cubic Cu₂Se (space group Pn3̄m, no. 224) / r²SCAN / volume 23.1 Å³/atom; vs experiment: Cu2Se (F-43m): volume = 16.60 Å³/atom (diffraction)
monoclinic Sn₃Ge₄SeTe₆ (space group Cm, no. 8) / r²SCAN / volume 29.5 Å³/atom
orthorhombic HfSi₂N₄ (space group Imma, no. 74) / MACE-MPA-0+D3(BJ) (machine-learned potential) / volume 10.0 Å³/atom
tetragonal ReMoO₆ (space group P4mm, no. 99) / PET-OMat-S (machine-learned potential) / volume 13.9 Å³/atom
beta-TaNO (space group P2₁/c, no. 14), +1% uniaxial strain along [100] / PBE / volume 10.9 Å³/atom; vs experiment: unstrained TaNO (P21/c): volume = 10.66 Å³/atom (diffraction)
ScGdO3 (space group P3m1) / PBEsol / volume 12.4 Å³/atom; vs experiment: ScGdO3 (Pnma): volume = 12.47 Å³/atom (diffraction)
monoclinic Sn₄S₅Se₂Te (space group Cm, no. 8), +0.75% biaxial strain in the (001) plane / PET-MAD-S 1.6 (machine-learned potential) / volume 26.1 Å³/atom
cubic Ge₃N₄ (space group I4̄3d, no. 220) / PBEsol / volume 11.3 Å³/atom
cubic SrSnO3 (space group Pm-3m), +1% uniaxial strain along [001] / rigid-ion Morse (force field) / volume 13.5 Å³/atom; vs experiment: unstrained SrSnO3 (Pnma): volume = 13.13 Å³/atom (diffraction)
zinc-blende GaSb (space group F-43m), +1% uniaxial strain along [001] / PBE+D3(BJ) / volume 29.5 Å³/atom
VTiCN (space group R3m) / PET-OMAD-S (machine-learned potential) / volume 9.1 Å³/atom
Cu3Au-type HfRh₃, -2.4% biaxial strain in the (001) plane / PBEsol / volume 14.4 Å³/atom; vs experiment: unstrained HfRh3 (Pm-3m): volume = 14.96 Å³/atom (diffraction)
trigonal YLuO₃ (space group P3m1, no. 156) / PET-OMat-S (machine-learned potential) / volume 13.2 Å³/atom
orthorhombic SiMoO₅ (space group Amm2, no. 38) / PBEsol / volume 11.2 Å³/atom
BAl3Sb4 (space group Pmm2), at 3 GPa / CHGNet 0.3.0 (machine-learned potential) / volume 23.8 Å³/atom
L12 Ni₃Fe / BLYP / volume 11.6 Å³/atom; vs experiment: volume = 11.14 Å³/atom (diffraction)
orthorhombic Pb₄C₃Ge (space group Amm2, no. 38) / SCAN / volume 22.2 Å³/atom
LaCo9Ge4 (space group I4/mcm) / PBE / volume 13.2 Å³/atom
orthorhombic HfZr₄N₅ (space group Immm, no. 71), at 4 GPa / PBE / volume 11.9 Å³/atom
LiRuN (space group P63mc), +0.8% biaxial strain in the (0001) plane / PBEsol / volume 12.5 Å³/atom
cubic In₄PN₃ (space group P4̄3m, no. 215) / GFN1-xTB (tight binding) / volume 19.6 Å³/atom
hexagonal Mg₇Li (space group P6̄m2, no. 187), -1% biaxial strain in the (0001) plane / PBE+D4 / volume 21.7 Å³/atom
trigonal Au₂ClI (space group P3m1, no. 156) / PET-MAD-S 1.6 (machine-learned potential) / volume 30.1 Å³/atom
Al4As3P (space group P-43m) / PBE / volume 22.8 Å³/atom
tetragonal BaNbPO₂ (space group P4/mmm, no. 123) / MACE-MPA-0 (machine-learned potential) / volume 17.6 Å³/atom
orthorhombic Mg₃PAs (space group Cmme, no. 67), +1.2% uniaxial strain along [001] / PBEsol / volume 22.5 Å³/atom
monoclinic HfZrO₄ (space group P2₁, no. 4), +1.6% biaxial strain in the (100) plane / PET-OMAD-S (machine-learned potential) / volume 11.7 Å³/atom
orthorhombic Ga₃AlAs₄ (space group Pmm2, no. 25) / GFN1-xTB (tight binding) / volume 23.4 Å³/atom
cubic Fe₃Pd₂BiAs (space group Fd3̄m, no. 227) / PBE / volume 16.3 Å³/atom
B1 LaS, at 4.5 GPa / PBEsol / volume 23.4 Å³/atom; vs experiment: LaS (Fm-3m) at ambient pressure: volume = 24.24 Å³/atom (diffraction)
zincite (ZnO) / rigid-ion Morse (force field) / volume 11.6 Å³/atom; vs experiment: volume = 11.90 Å³/atom (293 K, diffraction)
orthorhombic GeSi₇ (space group Pmm2, no. 25) / GFN1-xTB (tight binding) / volume 22.3 Å³/atom